Calculated properties

We ran PET-MAD-S 1.6 (machine-learned potential) on NaBiTi2O6 (space group R3) (+1.6% uniaxial strain along [0001]) and found that its energy relative to the unstrained structure is 1.430 meV/atom and its uniaxial stress (+ tensile, − compressive) is 2.403 GPa.

We ran SevenNet-l3i5 (machine-learned potential) on Ti7NiSi8 (titanium nickel silicide) (space group Cm) and found that its shear modulus (VRH average) is 62.35 GPa and its Young's modulus E in the Hill approximation is 163.5 GPa.

We ran GGA-PBE on lead selenide (space group Fm-3m) (using the PbS cell parameters) and found that its shear modulus (VRH average) is 33.17 GPa, its Young's modulus E in the Hill approximation is 86.27 GPa, its C11 is 182.3 GPa, its C12 is 16.96 GPa, its C44 is 16.03 GPa and its Poisson's ratio (Hill) is 0.300. Experimentally, unstrained PbSe (Fm-3m) has a shear modulus of 26.2 GPa (isotropic average of measured elastic constants), a Young's modulus of 64.3 GPa (polycrystal, resonant ultrasound spectroscopy), a C11 of 124 GPa (300 K) and a Poisson's ratio of 0.29 (300 K, ultrasonic pulse-echo). Experimentally, unstrained PbSe (rock salt, Fm-3m) has a C12 of 19.3 GPa (298 K) and a C44 of 15.9 GPa (298 K).

When Hf2GeSiO8 (space group I-4m2) is calculated with SevenNet-0 (machine-learned potential), the enthalpy of formation is -2.92 eV/atom.

When a sheet of MoSSe is calculated with HSE06@PBE (remark: doubtful), the IP is 5.41 eV.

We ran GGA-PBEsol on TaVN2 (tantalum vanadium nitride) (space group P-6) and found that its crystal density is 10.59 g cm⁻³, its nearest-neighbor distance averaged over all atoms is 1.999 angstrom, its lattice constant a is 5.029 angstrom, its lattice parameter c is 5.580 angstrom and its mean distance between the V site and its first-shell neighbors is 2.032 angstrom.

When CdZnNbVO7 (space group P1) ((001) plane strained biaxially by -1%) is calculated with r2SCAN+rVV10, the hole effective mass m_h* harmonically averaged over directions is 2.547 m_e.

When CuScCl4 (copper scandium chloride) (space group Cmmm) (external pressure of 6 GPa) is calculated with HSE, the calculated VBM–CBM gap is 1.63 eV.